First-principles data

* RuCoTiSi6 (I4mm): PET-OMat-S (machine-learned potential) volume 15 Å³ per atom
* LiAuS (Fddd): r2SCAN (remark: without LO-TO splitting) highest zone-center phonon frequency 354 cm⁻¹
* ordered Mg0.5Cd0.5Sn0.5Ge0.5O3 (R3), (0001)-plane biaxial strain: -1.5%: r2SCAN strain normal to the (0001) plane 1.239 %
* HfPtS4 (P2/m): HSE06@PBE calculated smallest direct gap 1.732 eV
* ordered Sn0.5Si2.5C (Cm), (001)-plane biaxial strain: +1.5%: r2SCAN lattice constant a 12.23 Å, lattice constant b 3.609 Å, lattice constant c 6.150 Å, density 3.523 g/cm³, mean distance to the nearest neighbour 2.055 Å, shortest distance from Si to its first shell of neighbours 1.914 Å
* ordered Ba0.5Ca0.5TiO3 (Imm2), (100)-plane biaxial strain: +2%: PBE mean electron effective mass 0.94 electron masses
* copper(I) selenide (Pn-3m), under 1.5 GPa: r2SCAN calculated smallest direct gap 1.931 eV [measured: Cu2Se (fluorite, Fm-3m) at ambient pressure: band gap 1.2 eV (300 K, direct, uncertain)]
* ordered Zr0.75Ti0.25O2 (P-43m): PBEsol lowest optical phonon at the zone centre (negative if imaginary) 143.0 cm⁻¹, mean electronic relative permittivity 5.862
* ordered Sb2S1.5Te1.5 (C2/m), under 3 GPa: PET-OMat-S+D3(BJ) (machine-learned potential) volume 26 Å³ per atom
* NiAs-type AlAs (P63/mmc): rSCAN density of states within about 0.2 eV of the Fermi level 0.149 states/eV per atom, energy relative to the zinc blende structure 322.0 meV/atom
* AlB3P4 (Imm2): r²SCAN+D3(BJ) density of states within about 0.4 eV of the Fermi level 0.159 states/eV per atom
* Mg5In3 (P3m1): PBEsol density of states within about 0.2 eV of the Fermi level 0.427 states/eV per atom
* GeSe, sheet: PBEsol electron affinity 3.4 eV
* GeSb2Se2Te2, isolated sheet: SevenNet-0 (machine-learned potential) (remark: doubtful: it includes the strain energy of another functional's geometry) formation energy -0.2 eV per atom
* Sb (Im-3m): PBE+D3(BJ) bulk modulus 70 GPa [measured: Sb (R-3m): bulk modulus 39.7 GPa (298 K, high-pressure X-ray diffraction)]
* Ru2GeSi (Pmn21): PBEsol density of states within about 0.2 eV of the Fermi level 0.751 states/eV per atom